Computed values

Compound & Space group & Case & Theory & Calculated band gap [eV] & measured \\
\hline
CsLi$_5$Te$_3$ & P4$_2$/mnm, #136 & spin polarisation off & HSEsol & 2.55 & - \\
ScWP$_2$ & P1, #1 & - & r2SCAN+rVV10 & 0.00 & - \\
Hf$_3$WN$_6$ & P$\bar{3}$1c, #163 & - & r²SCAN & 1.18 & - \\
TaSe & P1 & - & r2SCAN+rVV10 & 0.00 & - \\
NaBaAlWO$_6$ & P4/nmm, #129 & - & HSE & 4.05 & - \\
LaAl & Pm$\bar{3}$m, #221 & - & r²SCAN & 0.00 & LaAl (Cmcm): band gap 0 eV (a metal, no gap) \\
ScIn$_2$N$_3$ & Pnma, #62 & spin polarisation off & r²SCAN & 0.68 & - \\
BaZn$_4$O$_5$ & Amm2, #38 & - & r²SCAN & 2.01 & - \\
NO$_2$ & Pnma, #62 & - & rev-vdW-DF2 & 1.53 & - \\
GaNbO$_3$ & P2$_1$/c, #14 & - & r²SCAN & 0.82 & - \\
CdSe & I432 & - & r2SCAN+rVV10 & 1.06 & CdSe (phase not stated): band gap 1.67 eV (300 K, direct; zincblende and wurtzite not distinguished) \\
Ti$_3$Mn$_3$GeSi$_2$ & P$\bar{6}$2m, #189 & - & GGA-PBEsol & 0.00 & - \\
Zr$_9$C & P6$_3$/mmc, #194 & - & r²SCAN & 0.00 & - \\
LuCo$_2$Zn$_4$ & I4/mmm, #139 & - & r²SCAN & 0.00 & - \\
Ni$_3$Si$_2$Te$_2$ & R$\bar{3}$m, #166 & spin polarisation off & r2SCAN+rVV10 & 0.00 & - \\
TaNb$_2$N$_5$ & Cmc2$_1$, #36 & - & r2SCANh & 1.89 & - \\